DFT results

Formula; Symmetry; System; Functional; Remark; Result; lab value
V3NiB5; Cmcm; -; r2SCAN meta-GGA; -; bulk modulus B 284 GPa; -
GaAlTeO6; P42nm; -; HSE06 hybrid DFT; -; calculated electronic band gap 3.84 eV; -
Zn2PtO3; P-4m2; -; r2SCAN meta-GGA; -; "mass density 8.50 g/cc; energy above the lowest-energy combination of other phases 58 meV atom⁻¹; crystal binding energy relative to isolated atoms 4.07 eV atom⁻¹"; -
(NO)(B2F7); P1; (110) face; r²SCAN+rVV10; may be polar; surface energy per unit area 0.21 J m⁻²; -
lead fluorosilicate; P42/mcm; (102) face; r²SCAN+rVV10; -; surface energy per unit area 0.41 J m⁻²; -
AgAuZn2; P21; -; r2SCAN meta-GGA; -; average volume per atom 15.9 Å^3/atom; AgAuZn2 (Fm-3m): volume 15.60 Å³/atom (diffraction)
RhPt2; P-3m1; -; r²SCAN+D3; -; "mass density 18.57 g/cc; energy above the lowest-energy combination of other phases 17 meV atom⁻¹; Fermi-level density of states 1.25 per eV per atom"; -
CoAlO3; R3c; -; r²SCAN, at 300 K with vibrations; -; V(300 K) from r2SCAN with phonon contributions 8.58 Å^3/atom; -
Y3Au3Bi4; P3m1; -; r²SCAN+rVV10; -; "modulus of elasticity in shear 20 GPa; modulus of elasticity in tension 55 GPa"; -
NiTi2O5; C2/c; -; r2SCAN meta-GGA; -; magnetic moment per atom 0.00 μB per atom; -
Cs2Se2S; Pmn21; -; r2SCAN meta-GGA; -; magnetic moment per atom 0.00 μB per atom; -